First-principles data

We ran r²SCAN+rVV10 on Mg2CdS3 [Cmc2_1, No. 36] and found that its static relative permittivity is 7.0. When defect chalcopyrite HgGa2S4 [I-4, No. 82] is calculated with r²SCANh, the static relative permittivity is 10.7. We ran r²SCAN+U, with HSE06's ε∞ on BaHo2NiO5 [Immm, No. 71] and found that its static relative permittivity is 20.9. When Bi2Sc4O9 [P1, No. 1] is calculated with r²SCANh, the static relative permittivity is 15.8. When Cu2GaBS4 [I-4, No. 82] is calculated with HSE06, the static relative permittivity is 8.5. Experimentally, Zn2V2O7 (C2/c) has a static permittivity of 9.67 (polycrystal, microwave dielectric measurement). When alpha-Zn2V2O7 is calculated with r2SCAN, the static relative permittivity is 9.4. When La3In5O12 [Ia-3d] is calculated with r²SCANh, the static relative permittivity is 14.5. When Sr4Nb2O9 [P6_3/m, No. 176] is calculated with HSE06, the static relative permittivity is 19.0. We ran r²SCANh on ZnBeTe2 [I-42d, No. 122] and found that its static relative permittivity is 9.2. We ran r2SCAN on Cd4ZnS5 [Cmc2_1, No. 36] and found that its static relative permittivity is 8.9. In the lab, Ag2S (P21/c) shows a static permittivity of 10 (300 K). When Ag2S [Cmcm, No. 63] is calculated with r²SCAN+rVV10, the static relative permittivity is 17.4. Experimentally, Bi2SiO5 (Cmc21) has a static permittivity of 30 (orthorhombic). We ran r²SCAN+rVV10 on Bi2SiO5 [Cmc21] and found that its static relative permittivity is 35.2. When ThTi2O6 [C2/m, No. 12] is calculated with HSE06, the static relative permittivity is 29.9. In the lab, Si2ON2 (Cmc21) shows a static permittivity of 6.17 (dielectric measurement at 1 MHz). When sinoite (Si2ON2) is calculated with r2SCAN, the static relative permittivity is 5.9. When ZnIn2Se4 [I-4, No. 82] is calculated with r²SCAN+rVV10, the static relative permittivity is 10.2. We ran r²SCAN, with HSE06's ε∞ on CuZnW2O8 [P1] and found that its static relative permittivity is 16.2. We ran r²SCAN0 on Zn2AuF5 [C2/c, No. 15] and found that its static relative permittivity is 6.9. We ran HSE06 on RbNaTiO3 [C2/c, No. 15] and found that its static relative permittivity is 10.1. When K2NaMnO4 [P21/m] is calculated with r²SCAN+U, with HSE06's ε∞, the static relative permittivity is 7.4. When sarcopside Fe3(PO4)2 is calculated with r²SCAN+U, with HSE06's ε∞, the static relative permittivity is 7.2. We ran r²SCANh on hexagonal ErGaO3 and found that its static relative permittivity is 11.7. We ran r2SCAN on SrScO(BO3) [Pnma] and found that its static relative permittivity is 12.2. We ran r2SCAN on ZnAs [Pbca, No. 61] and found that its static relative permittivity is 23.0. When wurtz-stannite Li2CdSnS4 is calculated with r2SCAN, the static relative permittivity is 7.5. When Ag3BO3 [R-3c, No. 167] is calculated with r2SCAN, the static relative permittivity is 10.7. We ran r²SCAN0 on NaBa4Al2B8O18Br3 [P4_2nm, No. 102] and found that its static relative permittivity is 7.3. When YScO2(O2) [Cm, No. 8] is calculated with r2SCAN, the static relative permittivity is 12.9. Experiment gives Mg2Si (Fm-3m) a static permittivity of 18.8. When antifluorite Mg2Si is calculated with r2SCAN, the static relative permittivity is 19.5. When CaV2O6 (C2/m) is measured, the static permittivity is 10.2 (powder, microwave dielectric measurement). When CaV2O6 [C2/m, No. 12] is calculated with r²SCAN+U, the static relative permittivity is 11.1. We ran HSE06 on Cd2SiO4 [Pnma, No. 62] and found that its static relative permittivity is 6.7. We ran r²SCAN+U, with HSE06's ε∞ on CuMoO4-III [P-1] and found that its static relative permittivity is 15.1. When Ba3Mo2O7 [I4/mmm, No. 139] is calculated with r²SCAN+U, with HSE06's ε∞, the static relative permittivity is 19.7.